| Formula | Space group | System | measured | Theory | Remark | Result |
|---|---|---|---|---|---|---|
| B2NP | R3m | +2% biaxial strain in the (0001) plane, other dimensions held | - | LDA | - | computed band gap 0.37 eV |
| F4MgMn | Cmmm | - | - | PBE | - | lattice constant a 6.827 Å; lattice constant b 6.848 Å; lattice constant c 3.195 Å; density 3.451 g/cm³; mean distance to the nearest neighbour 2.039 Å |
| BiCrMoSb3 | Pm | [100] axis strained uniaxially by -2.4% | - | PW91 | - | magnetic moment 0.80 μB/atom |
| CdLiPt6 | P4/mmm | - | - | PET-OMAD-S (machine-learned potential) | - | lowest optical phonon at the zone centre (negative if imaginary) 76.24 cm⁻¹ |
| Ga3P2As | Imm2 | +1.2% uniaxial strain along [001] | - | GFN1-xTB (tight binding) | - | energy relative to the unstrained cell 0.699 meV/atom; uniaxial stress, positive in tension 0.828 GPa |
| cubic MgO2 | - | +1% biaxial strain in (110), no Poisson relaxation | - | LDA | - | static dielectric constant 6.4 |
| C5Ta4W | R-3m | biaxial ε_∥ = +1.5%, (0001) plane | - | PBE | - | strain normal to the (0001) plane -1.189 % |
| lime (CaO) | - | pressurized to 8 GPa | CaO (rocksalt, Fm-3m) at ambient pressure: band gap = 6.9 eV | WC | - | computed band gap 3.45 eV |
| C | - | atomically thin sheet, uniaxial strain of +2% in the sheet plane, transverse to the shortest primitive vector | - | AM05 | - | energy relative to the unstrained cell 10.73 meV/atom; uniaxial stress, positive in tension 6.643 N/m |
| Co5Ni | P2/m | biaxial ε_∥ = -0.75%, (001) plane | - | PBEsol | doubtful | energy relative to the unstrained cell 2.068 meV/atom |
| InN2Sc | R-3m | pressurized to 4 GPa | - | rev-vdW-DF2 | - | computed band gap 1.87 eV |
| HfZr | Pm-3m | - | - | WC | doubtful: it includes the strain energy of another functional's geometry | energy relative to the CuPt type structure 61.59 meV/atom |
| HfN5Ti4 | Immm | shear strain of +2.4% between the [010] and [001] directions | - | PBE | - | density of states within about 0.2 eV of the Fermi level 0.419 states/eV per atom; energy relative to the unstrained cell 2.733 meV/atom; shear stress 3.616 GPa |
| Pb2SrTi3O9 | Amm2 | on the lattice of Ba2SrTi3O9 | - | PBEsol+U | - | computed smallest direct gap 2.712 eV |
| rock-salt OSr | - | - | volume = 17.19 Å³/atom (298 K, diffraction) | SevenNet-l3i5+D3(BJ) (machine-learned potential) | - | volume 17.2 Å³/atom |
| Bi2CrIrO6 | P4mm | - | - | PBE | doubtful: it includes the strain energy of another functional's geometry | formation energy -1.01 eV/atom |
| AlO3Sc | R3c | - | AlO3Sc (perovskite, Pnma): shear modulus = 140 GPa (isotropic aggregate value) | rigid-ion Morse (force field) | - | shear modulus (Hill average) 106.2 GPa; Young's modulus (Hill average) 272.8 GPa; elastic constant C11 408.1 GPa; elastic constant C12 170.7 GPa; elastic constant C13 119.4 GPa; elastic constant C33 302.4 GPa |
| In4PAs2Sb | I-42m | - | - | PET-OMAD-S (machine-learned potential) | - | formation energy -0.16 eV/atom |
| SiC | Cm | - | SiC (R3m): volume = 10.33 Å³/atom (diffraction) | r2SCAN | - | volume 10.8 Å³/atom |
| Ge3N8Si3 | P-6 | -3% biaxial strain in (0001), no Poisson relaxation | - | HSE06@PBE | - | computed smallest direct gap 5.210 eV |
| HfN4NbTiW | P2/m | - | - | PET-OMat-S (machine-learned potential) | - | bulk modulus 293 GPa |
| perovskite CdO3Sn | - | - | band gap = 3.0 eV (powder) | r2SCAN | - | computed smallest direct gap 1.560 eV |
| O6Pb2SnZr | Cm | - | - | PBEsol | - | volume 14.1 Å³/atom |
| Fe16Ho6Pd7 | Fm-3m | - | - | PBE | - | volume 16.2 Å³/atom |